Calculated properties

| Crystal | Space group | System | Theory | Result | observed |
|---|---|---|---|---|---|
| CaCu5-type ThNi5(10-10) surface | - | - | DFT (PBE) | γ_surf 1.9 J/m² | - |
| rhombohedral ScGaCO | R3m, No. 160 | - | HSE06+D3 | formation energy per atom -1.4 eV/atom | - |
| hexagonal ScAlCO | P63mc, No. 186 | - | r2SCAN+rVV10 | mean atomic volume 12 Å3/atom | ScAlCO (R-3m): volume 11.55 Å³/atom (293 K, diffraction) |
| Cd2B2O5 | P-1 | - | r2SCAN+U, scaled to measurement | r2SCAN+U-derived photon energy of Mn(II) emission 1.99 eV | - |
| WSe2, doped with 10^20.6 cm⁻³ Ta, grown at 1000 °C with anion share 0.75 | - | - | r2SCAN | common logarithm of the number of holes per cubic centimeter 20.60; acceptor ionization energy 0.0911 eV; supersaturation in energy terms -0.216 eV | - |
| KLaGeSe4 | P21 | - | DD-RSH-CAM with spin-orbit coupling | calculated bandgap difference (lowest direct − fundamental, DD-RSH-CAM) 0.09 eV | - |
| trigonal Mg3Ti2O5 | P-3m1, No. 164 | - | HSE06 hybrid DFT | calculated Eg (direct) 1.16 eV | - |
| SiNF | Pca21 | - | DD-r2SCANH | DD-r²SCANH direct–fundamental gap difference Eg,dir − Eg 0.12 eV | - |
| NpAsSe | P21/m | - | r2SCAN meta-GGA | net magnetization 0.0 Bohr magnetons per atom | - |
| tetragonal indium antimonate(110) surface | P-421m, No. 113 | - | DD-RSH-CAM, with the vacuum from r2SCAN+rVV10 | DD-RSH-CAM ionization potential 10.00 eV; DD-RSH-CAM electron affinity 6.07 eV | - |
| orthorhombic GaTeCl(010) surface | Pnnm, No. 58 | against: Si | r2SCAN+rVV10 | semi-local DFT ionization potential (IP) 6.77 eV; electron affinity at the semilocal level 4.24 eV | - |
| trigonal SrInSiH | P-3m1, No. 164 | - | r2SCAN+rVV10 | density 4.53 g/cm3; formation energy ΔEcp relative to the most competing phases 73 meV/atom; energy of cohesion 3.35 eV/atom | - |